Volume, by material and method

### KZnPO4 (Pna21)
| source | value | notes |
|---|---|---|
| expt. | 15.30 Å³/atom | diffraction |
| r2SCAN | 14.5 Å³/atom | calculated |
| r2SCAN+rVV10 | 14.15 Å³/atom | calculated |

### Na2SrV3O9 (P21/c)
| source | value | notes |
|---|---|---|
| expt. | 13.54 Å³/atom | diffraction |
| r2SCAN+U | 13.41 Å³/atom | calculated |

### C10H8CdCl2N2 (Pban)
| source | value | notes |
|---|---|---|
| expt. | 11.69 Å³/atom | 120 K, diffraction |
| r2SCAN+rVV10 | 11.39 Å³/atom | calculated |

### BaZn3V2O8(OH)2 (R-3m)
| source | value | notes |
|---|---|---|
| expt. | 12.01 Å³/atom | 293 K, diffraction |
| r2SCAN | 11.85 Å³/atom | calculated |

### Al2RhC4O4Cl7 (P-1)
| source | value | notes |
|---|---|---|
| expt. | 23.80 Å³/atom | diffraction |
| r2SCAN+rVV10 | 21.76 Å³/atom | calculated |

### C6H6N2O3 (P-1)
| source | value | notes |
|---|---|---|
| expt. | 9.87 Å³/atom | 150 K, diffraction |
| r2SCAN+rVV10 | 9.33 Å³/atom | calculated |

### chrysene (C18H12)
| source | value | notes |
|---|---|---|
| expt. | 9.49 Å³/atom | 125 K, diffraction |
| PET-MAD-S 1.6+D3(BJ) (machine-learned potential) | 9.365 Å³/atom | calculated |
| LDA | 8.633 Å³/atom | calculated |
| HSE06+D3 | 9.495 Å³/atom | calculated |

### orthorhombic SrFe2As2
| source | value | notes |
|---|---|---|
| expt. | 18.92 Å³/atom | diffraction |
| PBE | 18.95 Å³/atom | calculated |

### C6H16Cl2P2Sn (P-1)
| source | value | notes |
|---|---|---|
| expt. | 11.05 Å³/atom | 100 K, diffraction |
| r2SCAN+rVV10 | 10.81 Å³/atom | calculated |

### C3H5N7O2 (Cc)
| source | value | notes |
|---|---|---|
| expt. | 9.75 Å³/atom | 173 K, diffraction |
| r2SCAN+rVV10 | 9.3 Å³/atom | calculated |

### C4H6DyFO6 (C2/m)
| source | value | notes |
|---|---|---|
| expt. | 9.98 Å³/atom | 293 K, diffraction |
| r2SCAN+rVV10 | 9.35 Å³/atom | calculated |

### InI (Cmcm)
| source | value | notes |
|---|---|---|
| expt. | 37.20 Å³/atom | diffraction |
| LDA | 32.95 Å³/atom | calculated |
| PBE0 | 38.55 Å³/atom | calculated |
| PBEsol | 34.62 Å³/atom | calculated |